Heusler SnMnNi2 by BLYP -> density of states N(E) averaged over approximately EF ± 0.4 eV 0.641 states/eV per atom, spin polarization near EF -26.74 %, maximum site-projected spin moment 3.547 μ_B
WNbSe4 [P-6m2, hexagonal], chlorine replacing selenium (Cl_Se) (next to 3 Nb), 1 in 16 by GFN1-xTB (tight binding) -> density of states N(E) averaged over approximately EF ± 0.4 eV 0.438 states/eV per atom
InScN2 (11-20) [P3m1, trigonal], 5.3 Å film by DFT (r2SCAN) -> average nearest-neighbor distance ⟨dNN⟩ 2.053 Å, separation of the film's two opposite outermost atomic planes 3.562 Å, shortest interatomic distance 2.004 Å
Cd4SeTe3 [Pm] by DFT (PBEsol) -> a 7.391 Å, b lattice parameter 4.513 Å, c-axis lattice parameter 7.814 Å, mass per unit volume 5.806 g/cm3, average nearest-neighbor distance ⟨dNN⟩ 2.723 Å, average nearest-neighbor distance around Se (CN = 4) 2.667 Å
BiSbSeTe2 [R3m], sheet, 1 layer by r²SCAN+D3(BJ) (remark: doubtful) -> ionization potential (IP) 5.3 eV
PtZrS2Se2 [P3m1, trigonal], neutral antisite selenium on the platinum sublattice (Se_Pt), 24-atom cell by r²SCAN+rVV10 -> density of states N(E) averaged over approximately EF ± 0.4 eV 0.132 states/eV per atom
Ga2AsSb [Cm, monoclinic] by AM05 -> V/N 26 Å³/atom
AlGa2In2As5 [R3m, rhombohedral], neutral antisite arsenic on the gallium sublattice (As_Ga) (site 2 of 2), 40-atom cell, from the pure elements by r²SCAN+D3(BJ)-ATM (remark: doubtful: it includes the strain energy of another functional's geometry) -> E_form 1.9 eV
Al2RuNb (100) [I-4m2, tetragonal], 5.9 Å film by DFT (PBE) -> work function 4.5 eV
GaCu2Sr (11-20) [R-3m, rhombohedral], 8.4 Å film by PBE+D4 -> work function 3.6 eV
Sn2CSi5 [Cmm2, orthorhombic], neutral silicon vacancy (V_Si) (site 2 of 3), 32-atom cell by DFT (PBEsol) -> average displacement of first-nearest-neighbor atoms away from the defect site -0.382 Å, maximum host-atom displacement Δr_max 0.610 Å
GaSe (11-20) [P63/mmc, hexagonal], 3.8 Å film by DFT (PBE) -> work function 4.5 eV [measured: GaSe (P-6m2): work function = 5.2 eV (ultraviolet photoemission in ultrahigh vacuum)]